DFT results

| formula | space group | functional | remark | calculated band gap [eV] | measured |
|---|---|---|---|---|---|
| BLiO6Si2 | I-4 | DFT (r2SCAN) | - | 6.96 | - |
| KLi2As | Pmmn | hybrid DFT (HSE06) | - | 1.38 | - |
| Tl2Hg3S4 | C2 | hybrid DFT (HSE06) | - | 2.34 | Tl2Hg3S4 (C2/c): optical gap 2.05 eV (at an unstated temperature) |
| BaN4Sb2 | P2_1 | hybrid DFT (HSE06) | - | 2.74 | - |
| Cl6Rb2Sb | Fm-3m | hybrid DFT (HSE06) | - | 0.00 | - |
| F2Pd | P2_1/c | DFT (r2SCAN) | - | 1.46 | - |
| KNb3O6 | Immm | DFT (r2SCAN) | - | 0.00 | - |
| IRb | F-43m | hybrid DFT (HSE06) | - | 4.75 | IRb (NaCl structure, Fm-3m): band gap 6.3 eV |
| Na3NbS4 | P-43m | hybrid DFT (HSE06) | - | 3.85 | - |
| SmZn5 | P6/mmm | r2SCAN+rVV10 | 4f levels left out | 0.00 | - |
| CsMgAs | P4/nmm | hybrid DFT (HSE06) | - | 1.87 | - |
| CsO6SbTe | Imma | hybrid DFT (HSE06) | - | 2.75 | - |